First-principles data

Within PET-MAD-S 1.6 (machine-learned potential), Ga2B2As3Sb [P3m1] (-2% biaxial strain in the (10-10) plane) is found to have a strain energy Es of 9.091 meV per atom and a mean in-plane stress σ∥ (positive = tensile) of -3.990 GPa.
Within HSEsol, In3S [Imm2] (remark: doubtful: it relaxed to a cell whose proportions differ from the given one's by over 8%) is found to have a volume of 25.5 Å³ per atom.
Ta (tantalum) [#223] was studied in mBEEF, where its density of states within about 0.2 eV of the Fermi energy equals 1.098 states/eV per atom.
Within MACE-MPA-0 (machine-learned potential), ordered In₀.₂₅Al₀.₇₅P₀.₇₅As₀.₂₅ [#156] (in the unit cell of GaAl₃P₃As) is found to have a B0 of 103 GPa.
Within LDA, Mn₂Co₃NiAu₂N [#42] ((001) plane strained biaxially by -2.25%) is found to have a density of states within about 0.2 eV of the Fermi energy of 0.880 states/eV per atom, a spin polarisation of the electronic states near the Fermi level of -31.49 % and a largest atomic spin magnetic moment of 2.832 Bohr magnetons.
Cu3Au-type Ni₃Sn (under biaxial strain of +1% in the (001) plane, other dimensions fixed) was studied in PBEsol, where its theoretical energy band gap equals 0.00 eV. As measured, unstrained Ni3Sn (P63/mmc) has a band gap of 0 eV (a metal, no gap).
Within r²SCAN+D3(BJ), C₆H₁₈SSi₂ [#15] (at 2 GPa) is found to have a theoretical energy band gap of 5.66 eV.
V₂CrRh₉ [#123] (in the unit cell of V₂CrCo₉) was studied in r2SCAN, where its nearest-neighbor distance averaged over all atoms equals 2.448 Å and its average nearest-neighbor distance at the 12-coordinate Rh site equals 2.450 Å.
Ti₂RuNiBi₂ [#122] (in the unit cell of Ti₂RuNiSb₂) was studied in PBEsol, where its orientationally averaged effective hole mass (harmonic average) equals 0.735 m_e.
Pd₂Pb [#194] ((0001) plane strained biaxially by +2%) was studied in r2SCAN, where its strain energy Es equals 10.81 meV per atom and its mean in-plane stress σ∥ (positive = tensile) equals 4.536 GPa.
Within HSE06, ScBiO4 [Cmmm] (+0.5% biaxial strain in the (010) plane) is found to have a unit cell dimension a of 6.754 Å, a lattice parameter b of 6.973 Å, a lattice constant c of 3.287 Å, a volumetric mass density of 6.820 g/cm³, a nearest-neighbor distance averaged over all atoms of 2.087 Å and a minimum first-shell distance around O of 2.054 Å.
Within HSE06, MnV₅B₈ [#5] (under biaxial strain of -1.5% in the (100) plane, other dimensions fixed) is found to have a total magnetic moment per atom of 0.21 Bohr magnetons per atom.
Sr₃Cu₂Zn₂Sb₄ [#164] was studied in PBEsol, where its E_form equals -0.60 eV atom⁻¹.
Pd6Cu2B [Fm-3m] (on the lattice of Pd6Ag2B) was studied in r2SCAN, where its B0 equals 117 GPa.
Within MACE-MPA-0 (machine-learned potential), Ti₂MnPt₂CuSn₂ [#115] is found to have a min. optical phonon freq. at Γ (imag. as negative) of 66.45 1/cm.
ordered In₀.₄Al₀.₆As₀.₂P₀.₈ [#160] ((0001) plane strained biaxially by +1.6%) was studied in PBEsol, where its theoretical energy band gap equals 0.90 eV.
AgGaSe₂ (AGSe) [#115] was studied in r2SCAN (remark: doubtful: it includes the strain energy of another functional's geometry), where its configurational energy (I4̄2d ordering taken as zero) equals 34.60 meV per atom.
TaIrGe [#129] was studied in TASK, where its density of states within about 0.4 eV of the Fermi energy equals 0.247 states/eV per atom.
Rb₃AsS₄ (rubidium tetrathioarsenate) [#217] was studied in LDA, where its E_form equals -0.94 eV atom⁻¹.
Cs₅AuO₂Te [#123] ([001] axis strained uniaxially by +0.75%) was studied in HSE06, where its theoretical minimum vertical band gap equals 2.205 eV, its median photon energy of the optical transitions equals 6.959 eV, its strain energy Es equals 0.169 meV per atom and its uniaxial tensile stress (negative in compression) equals 0.209 GPa.
Au₂HfSe₃ [#12] was studied in SOGGA (remark: doubtful: it includes the strain energy of another functional's geometry), where its E_form equals -0.53 eV atom⁻¹.
Within HSE06, ordered PbS₀.₂Te₀.₄Se₀.₄ [#44] ([010] axis strained uniaxially by +1.5%) is found to have a unit cell dimension a of 4.418 Å, a lattice parameter b of 6.393 Å, a lattice constant c of 22.14 Å, a volumetric mass density of 7.867 g/cm³, a nearest-neighbor distance averaged over all atoms of 3.078 Å and a minimum first-shell distance around Pb of 2.985 Å.
hexagonal boron nitride ((0001) plane strained biaxially by -1.5%) was studied in rev-vdW-DF2, where its average electron effective mass equals 0.52 m_e.
Within r²SCAN+rVV10, CBr₂Se₄ [#33] (uniaxial ε_[010] = +1.5%, ε⊥ = 0) is found to have a theoretical minimum vertical band gap of 1.979 eV.